PBE gives NbNi3 (Pm-3m) a ρ_calc of 8.938 g/cm^3, an average nearest-neighbor distance of 2.605 angstrom, an a of 3.683 angstrom and a mean distance between the nickel site and the 12 closest atoms of 2.605 angstrom. MACE-MPA-0 (machine-learned potential) gives Cu2CN2 (I4/mmm) (remark: without LO-TO splitting) a top zone-centre optical mode of 2000 cm-1. PBEsol gives W2MoSi6 (C222) a bulk elastic modulus of 230 GPa. EAM (force field) predicts that TiW2 (I4/mmm) has a bulk elastic modulus of 221 GPa. PBEsol predicts that LaCuOSe (P4/nmm) (under biaxial strain of -0.5% in the (110) plane) has an electron band mass of 0.55 m_e. rigid-ion Morse (force field) gives Ba2TiSnO6 (Fm-3m) (+1.2% biaxial strain in the (001) plane) (remark: without LO-TO splitting) a top zone-centre optical mode of 784 cm-1. r2SCAN predicts that TaReSe4 (P-6m2) has a density of states N(E) averaged over approximately E_F ± 0.2 eV of 0.574 states/eV per atom, a spin polarization around the Fermi energy of 20.25 % and a maximum local spin moment of 0.548 μ_B. PBEsol predicts that ordered Ga1.5Al0.5O3 (R3) (+3.6% strain applied along the [11-20] axis) has an average Poisson strain of -0.964 %. PBE predicts that Hf2TiSe6 (Immm) has a formation enthalpy of -0.86 eV per atom. PBE+D3(BJ) predicts that Mg3P2 (Ia-3) (remark: doubtful: it includes the strain energy of another functional's geometry) has a formation enthalpy of -0.66 eV per atom. Measurements on it find a formation enthalpy of -464 kJ/mol, or -0.962 eV/atom (298 K). r2SCAN gives ordered Mg0.4Zn0.6O (R3m) a direction-averaged hole mass m_h (harmonic mean) of 0.908 m_e. r2SCAN predicts that B2 NiGa has a formation enthalpy of -0.38 eV per atom. In experiments on it, the formation enthalpy is -89.81 kJ/mol (powder, 298 K, direct synthesis calorimetry). LDA predicts that Sr2ZrSnO6 (P4/mcc) (remark: doubtful: it includes the strain energy of another functional's geometry) has a total-energy difference E − E(ordered I4/m) of 8.016 meV per atom. PBEsol predicts that RuCoAl2 (P4/mmm) has a formation enthalpy of -0.60 eV per atom. rev-vdW-DF2 gives MoReS4 (P-6m2) a density of states N(E) averaged over approximately E_F ± 0.2 eV of 0.569 states/eV per atom, a spin polarization around the Fermi energy of 11.70 % and a maximum local spin moment of 0.315 μ_B. PBEsol gives 2H-SiC (P6_3mc) (under biaxial strain of -1.2% in the (10-10) plane) an electron band mass of 0.35 m_e. In experiments on unstrained SiC (α, P63mc), the electron mass is 0.6 m_e (averaged effective mass). WC predicts that Mg2PtAg (P4/mmm) has a calculated energy band gap of 0.00 eV. GW (G0W0@PBE) gives ordered Ti0.5Zr0.5O2 (P-4m2) a calculated lowest direct bandgap of 3.879 eV. Measurements on Ti0.5Zr0.5O2 (alloy, Pbcn) find a band gap of 3.65 eV (diffuse reflectance at room temperature). PBEsol gives FeAs4 (C2/c) a calculated energy band gap of 0.15 eV. HSEsol gives Sr2HfRuO6 (P4/mmm) (remark: doubtful: the run may have ended in a false, metastable or unconverged electronic or spin state) a maximum local spin moment of 0.796 μ_B. PBE predicts that Er2Fe17C2 (C2/m) has an a of 9.627 angstrom, a unit-cell edge length b of 8.501 angstrom, a c-axis length of 6.470 angstrom and a β (conventional cell) of 98.80 deg. HSE06@PBE gives Hg2Zn2S3Se (P3m1) a calculated lowest direct bandgap of 1.166 eV. PBEsol predicts that Au3CuSn4 (Pmma) (+2% strain applied along the [001] axis) has a calculated energy band gap of 0.00 eV. PBEsol gives ordered Zr0.5Ti0.5N (P-6m2) (under biaxial strain of -0.75% in the (0001) plane) (remark: without LO-TO splitting) a top zone-centre optical mode of 683 cm-1.